Simulation summary

Experimentally, Ag2O3 (Fdd2) has a volume of 12.36 Å³/atom (diffraction). r2SCAN meta-GGA gives Ag2O3 (space group Fdd2) a V/N of 12.5 Å^3/atom.
r2SCAN meta-GGA gives BaRh2Sb (space group R-3m) a V/N of 24.7 Å^3/atom.
r2SCAN meta-GGA predicts that a neutral Se vacancy (site 1 of 4) in a sheet of Zr3TaSe8 (36-atom cell) has an E_vac − EF of 5.08 eV.
r2SCAN meta-GGA gives monoclinic ordered Sr₂Mg₀.₅Zn₀.₅Sb₂ (space group Cm) a V/N of 33.4 Å^3/atom.
rev-vdW-DF2 gives a neutral Sr self-interstitial in trigonal ordered Ba₀.₅Sr₀.₅Al₂O₄ (space group P3̄1m) (42-atom simulation cell, with respect to the elemental phases) (remark: doubtful: it includes the strain energy of another functional's geometry) a defect formation enthalpy ΔHf of 4.87 eV.
HSEsol gives a neutral La vacancy in orthorhombic La₂ZrO₅ (space group Cmcm) (32-atom supercell) a computed HOMO-LUMO gap of 2.494 eV, a total magnetization of the cell of 1 Bohr magnetons and a largest atomic spin magnetic moment of 0.692 Bohr magnetons.
DFT (PBEsol) gives MnIrCoPb (space group Imm2) an incompressibility of 186 GPa.
DFT (PBEsol) predicts that a neutral N interstitial in monoclinic Zr₂Ta₄C₅Si (space group Pm) (24-atom supercell) has a DOS within ~0.4 eV of EF of 0.320 states/eV per atom.
optB86b-vdW gives a neutral Al vacancy (site 3 of 3) in tetragonal NbRu₅NiAl₅ (space group I4̄m2) (24-atom supercell) a DOS within ~0.4 eV of EF of 0.638 states/eV per atom.
DFT (PBEsol) gives a neutral O vacancy (1-fold site) in monoclinic RuCu₂O₅ (space group C2/m) (32-atom simulation cell, with respect to the elemental phases) a defect formation enthalpy ΔHf of 2.21 eV.
DFT-LDA predicts that rhombohedral Sc₈CS₄ (space group R3̄m) has a DOS within ~0.4 eV of EF of 0.591 states/eV per atom.
DFT (PBEsol) gives orthorhombic Sr₃Ga₄ (space group Immm) an incompressibility of 37 GPa.
r2SCAN meta-GGA gives the orthorhombic SrMgSn(001) surface (space group Pnma) (17.5 Å thick film) an electron affinity χ of 2.12 eV.
r2SCAN meta-GGA gives the hexagonal TiMoSi(101̄0) surface (space group P6̄2m) (17.8 Å thick film) a surface energy σ of 2.47 J/m^2.
In the lab, Ga0.4Al0.6N (alloy, wurtzite, P63mc) shows a band gap of 4.72 eV (film, 295 K, optical transmission). HSE06 hybrid DFT gives the tetragonal ordered Ga₀.₄Al₀.₆N(110) surface (space group I4/mmm) (8.2 Å thick film) a computed energy band gap of 2.91 eV.
DFT (PBEsol) predicts that orthorhombic Ba₄AsBr₅ (space group Immm) (remark: doubtful) has a hole effective mass mh* harmonically averaged over directions of 2.274 mₑ.